AlTi₃O₆ (P2/c); DFT (r2SCAN); V/N: 10 Å³ per atom
Mn₄Fe₃Sb₃ (R3m); r2SCAN+rVV10; V/N: 17 Å³ per atom
AlVO₃ (R3c); r2SCAN+U; V/N: 9 Å³ per atom
AuIrO4 (P-1); DFT (r2SCAN); V/N: 12 Å³ per atom
BaFe₂Al₉ (P6/mmm); DFT (r2SCAN); V/N: 18 Å³ per atom
ScMg₂Si₂ (P6₃/mmc); DFT (r2SCAN); V/N: 21 Å³ per atom
CuHfTaTe5 (P21/m), no spin; r2SCAN+rVV10; V/N: 28 Å³ per atom
ScF₃ (P6/mmm); DFT (r2SCAN); V/N: 18 Å³ per atom; vs experiment: volume = 17.69 Å³/atom (305 K, diffraction)
Zn₂TiTe₄ (P3̄m1); r2SCAN+rVV10; V/N: 29 Å³ per atom
CsK₂LiGe₃Si (Pnma); DFT (r2SCAN); V/N: 31 Å³ per atom
LiAl₂NbO₆ (R3); DFT (r2SCAN); V/N: 9 Å³ per atom
LuSc₂V₃Ge₃ (Immm); DFT (r2SCAN); V/N: 18 Å³ per atom
Li₂CoNi₆Ga₃ (P3̄m1); DFT (r2SCAN); V/N: 11 Å³ per atom
RuIrO₅ (Pmn2₁); r2SCAN+rVV10; V/N: 11 Å³ per atom
Ni₂ZrO₅ (P1̄); r2SCAN+U; V/N: 12 Å³ per atom
TeO₂ (Pbcn); DFT (r2SCAN); V/N: 18 Å³ per atom; vs experiment: TeO2 (P41212): volume = 14.70 Å³/atom (diffraction)
Y₉Fe₄Ni₂ (P1̄); DFT (r2SCAN); V/N: 24 Å³ per atom
Cr₂GeC MAX phase (P6₃/mmc); DFT (r2SCAN); V/N: 12 Å³ per atom
Zr2B2N (R-3m); DFT (r2SCAN); V/N: 11 Å³ per atom
NiCu₂GeP₄ (P2₁); r2SCAN+rVV10; V/N: 16 Å³ per atom
Co₆Pd₃C (P6₃/mmc); DFT (r2SCAN); V/N: 12 Å³ per atom
Ba₄Sc₂Cr₅HfGe₂VO₈ (P4/mmm); DFT (r2SCAN); V/N: 17 Å³ per atom
Li₂Y₂FeS₅ (P2₁/m); DFT (r2SCAN); V/N: 20 Å³ per atom
NaAsN₂ (I4̄2d); DFT (r2SCAN); V/N: 12 Å³ per atom
SbO2 (R3m); DFT (r2SCAN); V/N: 17 Å³ per atom; vs experiment: SbO2 (Pna21): volume = 12.90 Å³/atom (diffraction)
Y2MgTe4 (C222), no spin; r2SCAN+rVV10; V/N: 32 Å³ per atom
SrNbVO6 (P21/c); DFT (r2SCAN); V/N: 14 Å³ per atom
Ca3AsP (Ibca); DFT (r2SCAN); V/N: 31 Å³ per atom
ScBe4C2N (R-3m); DFT (r2SCAN); V/N: 8 Å³ per atom
FeSnAs (P-3m1); r2SCAN+rVV10; V/N: 19 Å³ per atom
RuRhAs₂ (Pmn2₁); DFT (PBEsol); V/N: 15 Å³ per atom
ZnIn₂SnO₆ (R3); r2SCAN+rVV10; V/N: 12 Å³ per atom